Computed values

## rhombohedral Ca2PdZrO6 (R3, #146)
DFT-r2SCAN results
net magnetic moment μ: 0.00 μB/atom

## Sc2GeSb2S8 (C2/m), (001) surface
r²SCAN+rVV10 results
specific surface energy: 0.16 J m⁻²

## V3MoAl2C2 (P63/mmc)
DFT-r2SCAN results
net magnetic moment μ: 0.00 μB/atom

## HfSiF8 (Pnma)
r²SCAN+rVV10 results
cell volume per atom: 11.1 A^3/atom

## AlB2-type niobium diboride
DFT-r2SCAN results
compression modulus: 296 GPa

## trigonal HgNi3O4 (P-3m1, #164), start: r²SCAN
DFT (r²SCAN) results
E_g (r2SCAN starting point of G0W0): 0.75 eV

## monoclinic MnAl(AsO4)2 (C2, #5)
DFT-HSE06 results
cell volume per atom: 15.6 A^3/atom

## orthorhombic GeTaWS7 (Pmc21, #26)
r²SCAN+rVV10 results
D_calc: 5.64 g/cm3
formation energy with respect to competing phases: 254 meV/atom
E_coh per atom: 4.76 eV/atom
electronic density of states at the Fermi level N(E_F): 0.32 per eV per atom

## tetragonal Au4PCl (I41/amd, #141)
r²SCAN+rVV10 results
D_calc: 10.74 g/cm3
formation energy with respect to competing phases: 286 meV/atom
E_coh per atom: 3.29 eV/atom
electronic density of states at the Fermi level N(E_F): 0.08 per eV per atom

## cubic Mg2CrO4 (Fd-3m, #227), (100) slab
DFT-r2SCAN results
work function φ: 5.57 eV

## L10 NiPd (P4/mmm), double counting: fixed, kelvin: 600
PBEsol+DMFT at 600 K with a fixed double counting results
magnetic-ion contribution to the states at the poorer edge of the DMFT gap (0 if there is no gap or a wide band sets it): 0.00 %

## dolomite-type barium titanium borate (R-3, #148)
r²SCAN+rVV10 results
cell volume per atom: 11.8 A^3/atom
observed: volume = 11.92 Å³/atom (diffraction)